{"formula": "Co2Sn", "sg": "Cmcm", "xc": "r2SCAN meta-GGA", "volume [A^3/atom]": 13.8, "experimental value": "Co2Sn (P63/mmc): volume = 12.62 Å³/atom (diffraction)"}
{"formula": "AsIZn2", "sg": "I-42d", "xc": "r2SCAN meta-GGA", "volume [A^3/atom]": 27.3}
{"formula": "Nb2Mn3Co", "sg": "P63/mmc", "xc": "r2SCAN meta-GGA", "volume [A^3/atom]": 14.0}
{"formula": "Ir4Sc3Zn", "sg": "P4/mmm", "xc": "r2SCAN meta-GGA", "volume [A^3/atom]": 15.8}
{"formula": "NaAlH4", "sg": "I41/a", "xc": "r2SCAN meta-GGA", "volume [A^3/atom]": 11.2, "experimental value": "volume = 11.92 Å³/atom (diffraction)"}
{"formula": "Ca6VO8", "sg": "Fm-3m", "xc": "HSE06 hybrid DFT", "volume [A^3/atom]": 13.8}
{"formula": "β-silver gallium oxide", "xc": "r2SCAN meta-GGA", "volume [A^3/atom]": 13.6, "experimental value": "volume = 13.59 Å³/atom (293 K, diffraction)"}
{"formula": "O15Pt2V8", "sg": "C2/c", "xc": "r2SCAN meta-GGA", "volume [A^3/atom]": 10.5}
{"formula": "C2Ti3Zr", "sg": "P-3m1", "xc": "revTPSS", "volume [A^3/atom]": 14.1}
{"formula": "Li2ZrN2", "sg": "P-3m1", "xc": "r2SCAN meta-GGA", "volume [A^3/atom]": 10.1}
{"formula": "Se2TeY2", "sg": "Immm", "xc": "r²SCAN+rVV10", "volume [A^3/atom]": 31.6}
{"formula": "CaPb7", "sg": "Fm-3m", "xc": "r2SCAN meta-GGA", "volume [A^3/atom]": 30.6}
{"formula": "GaGeNSr2", "sg": "P2_1/m", "xc": "r2SCAN meta-GGA", "volume [A^3/atom]": 23.4}
{"formula": "wurtzite indium phosphide", "sg": "P6_3mc", "xc": "r2SCAN meta-GGA", "volume [A^3/atom]": 25.8, "experimental value": "InP (F-43m): volume = 25.27 Å³/atom (diffraction)"}
{"formula": "CuO12V5", "sg": "C2", "xc": "HSE06 hybrid DFT", "volume [A^3/atom]": 13.5}
{"formula": "CaCl10Sr4", "sg": "Immm", "xc": "r²SCAN+rVV10", "volume [A^3/atom]": 27.3}
{"formula": "O7P4Se", "sg": "P-1", "xc": "r²SCAN+D4", "volume [A^3/atom]": 15.8}
{"formula": "MgO3Zn2", "sg": "Imm2", "xc": "r²SCAN+rVV10", "volume [A^3/atom]": 11.7}
{"formula": "τ1-Al3Fe3Si2", "xc": "r2SCAN meta-GGA", "volume [A^3/atom]": 12.5}
{"formula": "K2Zn(SO4)2·6H2O", "sg": "P2_1/c", "xc": "r²SCAN+U+rVV10", "volume [A^3/atom]": 10.1, "experimental value": "volume = 10.62 Å³/atom (diffraction)"}
{"formula": "elpasolite F6NaRb2Sc", "xc": "r2SCAN meta-GGA", "volume [A^3/atom]": 15.7}
{"formula": "Nb6PdPt", "sg": "Pm-3", "xc": "DFT (PBEsol)", "volume [A^3/atom]": 16.9}
{"formula": "Al3Mn", "sg": "P-1", "xc": "r2SCAN meta-GGA", "volume [A^3/atom]": 15.1}
{"formula": "AsO2Tl", "sg": "Pbcm", "xc": "r2SCAN meta-GGA", "volume [A^3/atom]": 18.9}